Computed values

With DFT-r2SCAN, we obtain for Mg2RuRh in I4/mmm an average volume per atom of 15.1 Å3/atom.
With derived from a search for surface states (r2SCAN), we obtain for MgAs2 in I4122 (remark: may differ on a face or cut of like energy) a surface-to-bulk band gap ratio (semilocal DFT) of 90 %.
With DFT-r2SCAN, we obtain for the (100) surface of ZnTiN2 in Pna21 (remark: on (100), N next to Ti, H to N) a NH3 dissociation barrier relative to the adsorbed molecule at the r2SCAN level of 0.26 eV, a r²SCAN transition state energy for dissociative chemisorption of NH3 of -1.44 eV and a dissociative chemisorption energy of NH3 with fragments on neighbouring sites at the r²SCAN level of -1.96 eV.
Calculations on KAlO2 in Pna21 with DFT-r2SCAN yield an average volume per atom of 14.5 Å3/atom. Experimentally, KAlO2 (Pbca) has a volume of 14.35 Å³/atom (300 K, diffraction).
Calculations on SnAs7 in R-3m with r2SCAN+rVV10 yield a G of 24 GPa and a Young's modulus of 62 GPa.
With DFT-r2SCAN, we obtain for TaNbInC in P-3m1 a magnetic moment per atom of 0.00 μ_B/atom.
Calculations on B1 ScN with DFT-PBEsol yield a G of 167 GPa and a Young's modulus of 398 GPa.
Calculations on CdAl12Sn5O24 in Pm with r2SCANh yield a magnetic moment per atom of 0.00 μ_B/atom.